Within LDA, SrGaP (space group P4/nmm, tetragonal) (constrained to the SrSnP lattice) is found to have an average DOS within approximately ±0.2 eV of the Fermi level of 0.218 states/eV per atom.
Nb2GeC MAX phase (space group P63/mmc) was studied in HSE03, where its average DOS within approximately ±0.2 eV of the Fermi level equals 0.302 states/eV per atom.
Within PBEsol, MgHfPtZn (space group F$\bar{4}$3m, cubic) is found to have a lowest Γ-point phonon frequency excluding acoustic modes (imaginary reported as negative) of 97.59 1/cm.
Within AFQMC, BaC$_{2}$ (space group C2/c, monoclinic) is found to have an E$_{coh}$ of 5.777 eV atom⁻¹.
BeCdHgS$_{3}$ (space group Cm, monoclinic) was studied in HSE06, where its unit-cell edge length a equals 6.774 Å, its unit-cell parameter b equals 3.911 Å, its cell parameter along the c axis equals 9.829 Å, its D$_{calc}$ equals 5.334 g cm⁻³, its ⟨d$_{NN}$⟩ equals 2.316 Å and its average distance from Hg to its 4 nearest neighbors equals 2.508 Å.
Pt$_{2}$CuAg$_{5}$ (space group I4/mmm, tetragonal) was studied in LDA (remark: doubtful: it includes the strain energy of another functional's geometry), where its mixing energy relative to PtCu$_{3}$ and PtAg$_{3}$ in the Pm$\bar{3}$m structure equals 43.15 meV atom⁻¹.
orthorhombic perovskite BaTiO$_{3}$ was studied in r2SCAN, where its longest Ba–neighbour distance in the first coordination sphere equals 2.978 Å.
Within PET-OMat-S (machine-learned potential), ScRhPdCu (space group Pmmm, orthorhombic) is found to have a lowest Γ-point phonon frequency excluding acoustic modes (imaginary reported as negative) of 135.7 1/cm.
Ag2BeGeO4 (space group I-4) was studied in r2SCAN, where its unit-cell edge length a equals 4.955 Å, its cell parameter along the c axis equals 7.670 Å, its D$_{calc}$ equals 6.374 g cm⁻³, its ⟨d$_{NN}$⟩ equals 1.847 Å and its average distance from Ag to its 4 nearest neighbors equals 2.397 Å.
Rh$_{2}$Pd$_{3}$ (space group I4/mmm, tetragonal) was studied in PET-OMat-S (machine-learned potential), where its ΔE$_{f}$ equals 0.1 eV atom⁻¹.
Within PBEsol, MnNiO$_{2}$ (space group Cmmm, orthorhombic) (at 8 gigapascals) is found to have a unit-cell edge length a of 5.908 Å, a unit-cell parameter b of 8.242 Å, a cell parameter along the c axis of 2.957 Å, a D$_{calc}$ of 6.718 g cm⁻³ and a ΔV/V$_{0}$ of -4.242 %.
LuMn$_{2}$Si$_{2}$ (space group I4/mmm, tetragonal) was studied in MVS, where its net magnetic moment μ equals 0.9 μ_B/atom.
GaAl$_{2}$P$_{3}$ (space group C222, orthorhombic) was studied in r2SCAN, where its lowest Γ-point phonon frequency excluding acoustic modes (imaginary reported as negative) equals 111.5 1/cm, its average lattice thermal conductivity at 300 K equals 39.22 W/(m K) and its mean phonon thermal conductivity κ$_{ph}$ at 300 K, excluding phonon-isotope scattering equals 40.09 W/(m K).
Within PET-OMat-S+D3(BJ) (machine-learned potential), Ca4AsSbO (space group I4mm) (remark: without LO-TO splitting) is found to have a maximum zone-center phonon frequency (no LO-TO splitting) of 397 1/cm.
Within rigid-ion Morse (force field), ordered Ba$_{0.5}$Sr$_{0.5}$O (space group Pmma, orthorhombic) is found to have a mean atomic volume of 19 Å³ per atom.
Within r2SCAN0, Ba$_{4}$BiTeSBr (space group I$\bar{4}$m2, tetragonal) is found to have a computed E$_{g}$ of 1.9 eV.
Within HSE12s, Ga$_{2}$B$_{5}$N$_{6}$P (space group R3m, rhombohedral) is found to have a mean atomic volume of 8 Å³ per atom.
AgGaSeTe (space group Cc) (at 6 GPa) was studied in r2SCAN, where its mean atomic volume equals 25 Å³ per atom.
Within PBEsol, Ru$_{2}$NiCu (space group R$\bar{3}$m, rhombohedral) is found to have a C$_{13}$ of 145.5 GPa, a C$_{33}$ of 448.3 GPa, a C$_{44}$ of 107.3 GPa, a Hill-averaged Poisson ratio of 0.311, a polycrystalline longitudinal elastic wave velocity v$_{l}$ of 6.156 km/s and a polycrystalline shear wave velocity of 3.222 km/s.
Within PET-OMAD-S (machine-learned potential), MgHfPt2 (space group Fm-3m) (remark: without LO-TO splitting) is found to have a maximum zone-center phonon frequency (no LO-TO splitting) of 269 1/cm.
Measurements on unstrained LiO (P63/mmc) find a highest zone-centre phonon of 788 cm⁻¹ (powder, Raman). LiO (space group P4$_{2}$/mnm, tetragonal) (+1.6% strain along the [100] axis, no transverse cell relaxation) was studied in BLYP (remark: without LO-TO splitting), where its maximum zone-center phonon frequency (no LO-TO splitting) equals 808 1/cm.
Nb$_{3}$V$_{2}$Cr (space group Cmmm, orthorhombic) (+2.4% equibiaxial strain in (001)) was studied in vdW-DF3-opt2, where its average DOS within approximately ±0.2 eV of the Fermi level equals 1.452 states/eV per atom.
InGa2Al3Se3S3 (space group P31m) was studied in LDA, where its ΔE$_{f}$ equals -0.7 eV atom⁻¹.
FeGa$_{2}$Se$_{4}$ (space group P$\bar{4}$2m, tetragonal) was studied in LAK (remark: not the ground state), where its net magnetic moment μ equals 0.6 μ_B/atom.
Within r2SCAN+D4, Cs$_{4}$H$_{3}$Br (space group Pmmm, orthorhombic) (remark: doubtful) is found to have a directional harmonic mean hole mass ⟨1/m$_{h}$*⟩⁻¹ of 0.973 m_e.
Within r2SCAN, WS$_{2}$O (space group P6/mmm, hexagonal) (remark: doubtful: the cell and its end members may not have kept one structure) is found to have a mixing energy relative to WO$_{3}$ and WS$_{3}$ in the P6/mmm structure of -9.336 meV atom⁻¹.
Zn5SnSi (space group P4/mmm) was studied in WC, where its average DOS within approximately ±0.2 eV of the Fermi level equals 0.309 states/eV per atom.
ZnHg4Se4Te (space group I-4m2) was studied in PBEsol, where its lowest Γ-point phonon frequency excluding acoustic modes (imaginary reported as negative) equals 13.46 1/cm.
Y$_{2}$C$_{3}$N$_{6}$ (space group C2/m, monoclinic) was studied in optB88-vdW, where its ΔE$_{f}$ equals -1.0 eV atom⁻¹.
Cs$_{2}$NaInI$_{4}$ (space group P2/m, monoclinic) (+2% equibiaxial strain in (001)) was studied in r2SCAN, where its longest In–neighbour distance in the first coordination sphere equals 3.543 Å and its strain perpendicular to the (001) plane equals -2.385 %.
Within SG4, MgCdCu2 (space group I4/mmm) (on the lattice of MgAgCu2) is found to have an average DOS within approximately ±0.2 eV of the Fermi level of 0.293 states/eV per atom and an average electron speed at the Fermi level of 10.67 10⁵ m/s.
Within PBEsol, Ca$_{2}$AuAs (space group Fm$\bar{3}$m, cubic) is found to have a bulk modulus B of 58 GPa.